| Crystal | Symmetry | Theory | Remark | Result | lab value |
|---|---|---|---|---|---|
| Hg5Cd5Te2S8 | Pmc21 | hybrid DFT (HSE06) | - | computed least direct gap 0.78 eV | - |
| Li2GaAl3O4N2 | Pmc21 | r²SCAN+rVV10 | - | computed least direct gap 3.84 eV | - |
| Dy5Al3O12 | Ia-3d | hybrid DFT (HSE06) | 4f levels left out | computed least direct gap 5.45 eV | - |
| 6H-BaTiO3 | - | hybrid DFT (HSE06) | - | computed least direct gap 3.36 eV; computed band gap with spin-orbit coupling 3.36 eV; density 5.92 g/cm³; energy above competing phases 5 meV/atom | density 5.806 g/cm³ (hexagonal); BaTiO3 (P4mm): band gap 3.3 eV (n-type); BaTiO3 (tetragonal, P4mm): smallest direct gap 3.05 eV (single crystal, 298 K, from k^2 extrapolation, optical absorption edge) |
| AlN | F-43m | DFT (r2SCAN) | - | computed least direct gap 4.84 eV | AlN (F-43m): smallest direct gap 5.93 eV (film, spectroscopic ellipsometry) |
| Ta2FeCoGeSb | I212121 | hybrid DFT (HSE06) | - | computed least direct gap 1.72 eV | - |
| NaY2TiO5Cl | P4/nmm | hybrid DFT (HSE06) | - | computed least direct gap 3.69 eV | - |
| OI-TiO2 | Pbca | hybrid DFT (HSE06) | - | computed least direct gap 3.80 eV | band gap 3.0 eV (brookite) |
| Rb3GdHf2O4N2 | C2/m | hybrid DFT (HSE06) | - | computed least direct gap 3.22 eV; computed band gap with spin-orbit coupling 3.13 eV | - |
| MgRu2OsSi4 | P-1 | hybrid DFT (HSE06) | - | computed least direct gap 0.71 eV; computed band gap with spin-orbit coupling 0.70 eV | - |
| ZnGaS2Cl | P-3m1 | hybrid DFT (HSE06) | - | computed least direct gap 0.43 eV | - |
| AlTiNbO6 | I4 | hybrid DFT (HSE06) | - | computed least direct gap 4.54 eV | - |
| β-GeSe2 | - | HSE06+D3 | - | computed least direct gap 2.44 eV; density 4.61 g/cm³; energy above competing phases 17 meV/atom | band gap 2.74 eV (at an unstated temperature), density 4.39 g/cm³ (layered, α-GeS2 type) |
| ordered Hg0.25Cd0.75Te | I-42m | hybrid DFT (HSE06) | - | computed least direct gap 1.15 eV | Hg0.25Cd0.75Te (alloy, F-43m): optical gap 1.03 eV (film, electrodeposited, annealed at 300 C, optical absorption) |
| PdW4S8 | P63mc | hybrid DFT (HSE06) | - | computed least direct gap 1.70 eV; computed band gap with spin-orbit coupling 1.04 eV | - |
| VO(AsO4)·3H2O | P-4 | hybrid DFT (HSE06) | - | computed least direct gap 3.98 eV; computed band gap with spin-orbit coupling 3.86 eV | - |
| Rb2CuTaTe2Se2 | Fdd2 | hybrid DFT (HSE06) | - | computed least direct gap 2.31 eV | - |
| ZnIn2SnN4 | I-4 | hybrid DFT (HSE06) | - | computed least direct gap 0.83 eV; computed band gap with spin-orbit coupling 0.82 eV | - |
| HgV2O6 | C2/m | hybrid DFT (HSE06) | - | computed least direct gap 3.30 eV | - |
| Na2Be5O6 | P-4m2 | hybrid DFT (HSE06) | - | computed least direct gap 5.51 eV | - |
| NdRhO3 | Pnma | hybrid DFT (HSE06) | 4f levels left out | computed least direct gap 2.68 eV; computed band gap with spin-orbit coupling 2.64 eV | - |
| Lu2CrO6 | Pc | hybrid DFT (HSE06) | - | computed least direct gap 3.24 eV | - |
| NaSiBO4 | I-4 | hybrid DFT (HSE06) | - | computed least direct gap 7.88 eV | - |
| ZnTiO3 | Imma | PBE0 | - | computed least direct gap 4.93 eV; density 4.81 g/cm³ | ZnTiO3 (R-3): band gap 3.1 eV, density 5.16 g/cm³ |